Computed values

CoIn5 in I4/mcm, Cu_Co defect, 1 out of 4; DFT (PBEsol) (remark: doubtful); substitutional energy -0.1 eV
TiV3O8 in P1, Fe_V defect (site 1 of 3), 1 out of 9; DFT (r2SCAN); total spin magnetic moment of the cell 12 μ_B; max. atomic spin moment ms 3.916 μ_B
InSnI3 in R-3; hybrid DFT (HSE06); lattice parameter a 8.377 angstrom; lattice constant c 23.36 angstrom; crystallographic density Dx 4.311 g/cm³; average nearest-neighbor distance 3.145 angstrom; shortest interatomic distance d_min 3.059 angstrom
ordered TaWS1.5Se2.5 in P3m1, neutral S_W defect (site 2 of 2), 36-site supercell; rVV10; density of electronic states g(E) within roughly 0.4 eV on either side of the Fermi level 0.436 states/eV per atom
(110) beta-RbCrCl3 surface, 12.0 Å slab; DFT (r2SCAN) (remark: not the ground state; doubtful: the cells may differ in a second way, such as a distortion that only some of them made, so their differences needn't come from the stated change); calculated bandgap 1.1 eV
Cd4HgO5 in C2/m; DFT (r2SCAN); lattice parameter a 11.12 angstrom; cell length b 3.349 angstrom; lattice constant c 8.217 angstrom
Au2Al, (110) film, about 10 Å thick, with Cu for the outermost Au; DFT (r2SCAN); work function φ 4.5 eV
Sn2Pb3HgSe6 in C2/m; DFT (r2SCAN); mean interatomic distance between tin and its 6 nearest neighbouring atoms 3.026 angstrom; mean interatomic distance between lead and its 6 nearest neighbouring atoms 3.066 angstrom
Sc6RuGa2 in P-62m; PET-OMat-S (machine-learned potential); elastic constant C44 44.05 GPa; ν (Hill average) 0.307; speed of sound (longitudinal, polycrystalline) 4.932 km s⁻¹; transverse sound velocity vt of the polycrystalline aggregate 2.603 km s⁻¹; Debye temperature from elastic constants 314.5 K
defect chalcopyrite MnGa2S4; DFT (LDA); calculated widest DOS gap near the Fermi level EF 0.935 eV; calculated occupied-unoccupied gap 0.935 eV [measured: band gap = 3.47 eV (single crystal, in the basal plane, spectroscopic ellipsometry)]
(100) Mn2Pd6Ag surface in C2/m, 4.1 Å slab; DFT (r2SCAN) (remark: not the ground state); average nearest-neighbor distance 2.601 angstrom; separation of the film's two opposite outermost atomic planes 2.649 angstrom; shortest interatomic distance d_min 2.540 angstrom
ScZr2Ni2 in P4/mbm; HSE12s; calculated bandgap 0.0 eV
YSiTe3 in P-31m, ultrathin sheet, layer count 3; r2SCAN+D3(BJ); calculated direct band gap 1.301 eV
Pt7Cu5 in P4mm, Ni substituting for Pt (site 4 of 7), 14.3% Ni; r2SCAN-L; density of electronic states g(E) within roughly 0.4 eV on either side of the Fermi level 0.938 states/eV per atom; spin polarization near the Fermi level -12.62 %; total spin magnetic moment of the cell 1.358 μ_B; max. atomic spin moment ms 0.708 μ_B
Nb2W3Si3C8 in P3m1, In_Nb defect (site 1 of 2), x_In = 25%; r2SCAN+SOC; density of electronic states g(E) within roughly 0.4 eV on either side of the Fermi level 0.397 states/eV per atom
Mo2ReS4Se2 in Cm; rev-vdW-DF2; volume per atom 19 Å³ per atom
(100) WRu3 surface in I4/mmm, 9.5 Å slab; hybrid DFT (HSE06) (remark: doubtful: it includes the strain energy of another functional's geometry); γ_surf 3.4 J/m2
TiAu2 in I4/mmm, Pt substituting for Ti, 1 in 9; DFT (LDA); density of electronic states g(E) within roughly 0.4 eV on either side of the Fermi level 0.784 states/eV per atom; spin polarization near the Fermi level 1.84 %; total spin magnetic moment of the cell 0.395 μ_B; max. atomic spin moment ms 0.064 μ_B
(100) CsTl2NbTe4 surface in I-42m, 12.3 Å slab; r2SCAN+SOC (remark: doubtful: it includes the strain energy of another functional's geometry); γ_surf 0.2 J/m2
(11-20) SrPtGa surface in P-6m2, 4.3 Å slab; DFT (r2SCAN); work function φ 3.0 eV
Ni9Si2Sb in P4/mmm; OFR2 (remark: doubtful: the average over energy may be far from the value at the Fermi level itself, and can even change the other way); density of electronic states g(E) within roughly 0.4 eV on either side of the Fermi level 0.614 states/eV per atom
Pd2AuSn in P4/mmm; DFT (r2SCAN); density of electronic states g(E) within roughly 0.4 eV on either side of the Fermi level 0.477 states/eV per atom
W8Ru in I4/mmm; PET-MAD-S 1.6 (machine-learned potential); volume per atom 16 Å³ per atom
AgCu2BiF8 in I422, neutral Ag_i defect, 24-atom supercell, referenced to the pure elements; DFT (r2SCAN); E_form 1.5 eV